Simulation summary

r2SCAN+rVV10 gives PdSnSe4 (C2/m) (initialized in the C2/m phase) a bulk modulus K of 44 GPa.
MACE-MPA-0 (machine-learned potential) predicts that Ag5Cu3 (P2/m) has a volume per atom of 15.8 A^3/atom.
r2SCAN predicts that GeIrSi (Pnma) has an average DOS within approximately ±0.4 eV of the Fermi level of 0.344 states/eV per atom.
PBEsol gives UIn3 (Pm-3m) a net magnetic moment μ of 0.00 μ_B/atom.
PET-OMAD-S (machine-learned potential) gives β-Ag2MoO4 a volume per atom of 14.0 A^3/atom. In the lab, it shows a volume of 14.45 Å³/atom (298 K, diffraction).
HSE06+D3 predicts that C4H8N2O3 (P2_1) (at p = 1 GPa) has a lattice parameter a of 5.001 Å, a cell parameter along the b axis of 6.517 Å, a length of lattice vector c of 7.955 Å, a mass density of 1.694 g/cm3, an average nearest-neighbor distance of 1.112 Å and a d_min(O–first shell) of 1.245 Å. As measured, C4H8N2O3 (P21) has a = 5.062, b = 6.7, c = 8.054 Å (single crystal, 90 K, single-crystal X-ray diffraction, on the paper's own axes).
HSE06 gives C8H32B6CrO2 (P2_1/c) (at p = 1.5 GPa) (remark: not the ground state; doubtful: the cells may be in different spin or electronic states, so their differences needn't come from the stated change) a largest atomic spin magnetic moment of 3.139 μB.
PBEsol predicts that Cd4SnSiO8 (P2/m) (at 1.5 GPa) (remark: doubtful) has a reciprocal of the direction-averaged inverse hole effective mass of 4.873 m0.
MACE-MPA-0 (machine-learned potential) gives Ti5Ru6Al (Immm) a heat of formation of -0.79 eV per atom.
RPA@PBEsol predicts that MnCoAl2 (P4/mmm) (remark: doubtful: it includes the strain energy of another functional's geometry) has a heat of formation of -0.35 eV per atom.
PBEsol predicts that CuAgAl2Te4 (Aem2) has a heat of formation of -0.25 eV per atom.
r2SCAN predicts that α-NiMoO4 ((100) plane strained biaxially by +0.8%) has a net magnetic moment μ of 0.33 μ_B/atom.
PBEsol predicts that BaNdMn2O6 (P4/mmm) has a lattice parameter a of 3.846 Å, a length of lattice vector c of 7.701 Å, a mass density of 7.107 g/cm3 and an average nearest-neighbor distance of 2.068 Å.
HSE06 predicts that Zr4Rh4Sb3As (P-43m) (remark: doubtful) has an electron effective mass m* of 1.62 m0.
PET-OMat-S (machine-learned potential) gives omega-Mo a volume per atom of 16.0 A^3/atom. Experimentally, Mo (Im-3m) has a volume of 15.58 Å³/atom (diffraction).
r2SCAN gives MnBO3 (R-3c) a heat of formation of -2.34 eV per atom.